Computed values

Within vdW-DF3-opt2, Pd7Cu (I4/mmm) is found to have a DOS near E_F (about ±0.2 eV) of 1.551 states/eV per atom.
Within DFT-HSE06, NaAs3O4Br2 (Amm2) (at the lattice parameters of NaSb3O4Br2) is found to have a calculated minimum direct energy gap of 1.943 eV.
Na2YScTe4 (P2/m) was studied in r2SCAN-L, where its heat of formation equals -1.44 eV/atom.
Within DFT-PBEsol, Co4Ga3Al (R-3m) is found to have a volume per atom of 11.4 A^3/atom.
TaMn2Ga (P4/mmm) (+2.4% biaxial strain in the (001) plane) was studied in rMS-RPBEl, where its DOS near E_F (about ±0.2 eV) equals 0.539 states/eV per atom, its average Fermi velocity equals 2.464 10⁵ m/s, its DOS spin polarization near E_F equals -93.47 %, its maximum local spin moment equals 1.233 μB, its strain energy equals 5.652 meV atom⁻¹ and its mean in-plane stress (negative in compression) equals 3.733 GPa.
LaZnSi (P-6m2) was studied in MACE-MPA-0 (machine-learned potential), where its volume per atom equals 22.6 A^3/atom.
Na3OsS4 (I4/mmm) was studied in DFT-PBEsol, where its heat of formation equals -0.43 eV/atom.
Within HSE06+D3, C5H13Cl3N2Zn (P2_1) is found to have a volume per atom of 10.8 A^3/atom. In the lab, it shows a volume of 11.21 Å³/atom (293 K, diffraction).
Within WC, Ba2AlNbO6 (Fm-3m) is found to have a calculated minimum direct energy gap of 3.039 eV.
Within PET-OMat-S (machine-learned potential), Ca6AlGaO2 (Fm-3m) is found to have a polycrystalline longitudinal sound velocity of 5.940 km s⁻¹, a v_t (polycrystal) of 3.534 km s⁻¹ and a Debye temperature Θ_D from the average sound velocity of 412.6 K.
Within SevenNet-0 (machine-learned potential), AgAu2InBi2 (P-4m2) (remark: without LO-TO splitting) is found to have a top zone-centre optical mode of 107 1/cm.
Pb4SnSe2Te3 (I4mm) was studied in DFT-HSE06, where its calculated minimum direct energy gap equals 0.506 eV.
Within DFT-HSE06, Mg3NbIr4 (I4/mmm) is found to have a DOS near E_F (about ±0.4 eV) of 0.211 states/eV per atom.
Within DFT-r2SCAN, NbTa (Cmmm) is found to have a DOS near E_F (about ±0.2 eV) of 1.359 states/eV per atom and an average Fermi velocity of 5.507 10⁵ m/s.
Pt5NiPdSi2 (I-4m2) was studied in PET-OMat-S (machine-learned potential) (remark: without LO-TO splitting), where its top zone-centre optical mode equals 395 1/cm.
GdSH (P4/nmm) (at 4 GPa) was studied in DFT-PBEsol, where its ΔV/V equals -4.100 %.
Zn2TiO4 (P4_322) (under biaxial strain of -0.75% in the (001) plane) was studied in DFT-PBEsol (remark: doubtful), where its m_h* (harmonic average over directions) equals 1.622 m₀.
MnFe8Pd2Ni (Pmm2) was studied in HISS, where its DOS near E_F (about ±0.4 eV) equals 0.270 states/eV per atom, its DOS spin polarization near E_F equals -38.98 % and its maximum local spin moment equals 3.803 μB.
Sn3Si (I-42d) was studied in rVV10, where its heat of formation equals 0.20 eV/atom.
Within DFT (LDA), MoCl3 (Pm-3m) (at 1.5 GPa) is found to have a volume per atom of 25.2 A^3/atom. In experiments on MoCl3 (C2/c) at ambient pressure, the volume is 22.32 Å³/atom (diffraction).
Within HSE06+BSE, Sc2VPO8 (I-4m2) (at 6 GPa) is found to have a binding energy of the lowest zero-momentum exciton of 0.825 eV, an E_X (lowest bright state) of 4.016 eV and a RI at 589 nm (incl. excitons) of 2.135.
MnPt15 (Pm-3m) was studied in PBEsol+SOC, where its calculated band gap equals 0.00 eV.
TaNbPd4 (Cmmm) ((001) in-plane biaxial strain of +2%, no out-of-plane cell relaxation) was studied in DFT-r2SCAN, where its DOS near E_F (about ±0.2 eV) equals 0.544 states/eV per atom and its mean in-plane stress (negative in compression) equals 9.069 GPa.
Zr2NbNi4Si4 (Imm2) was studied in DFT-PBEsol, where its heat of formation equals -0.88 eV/atom.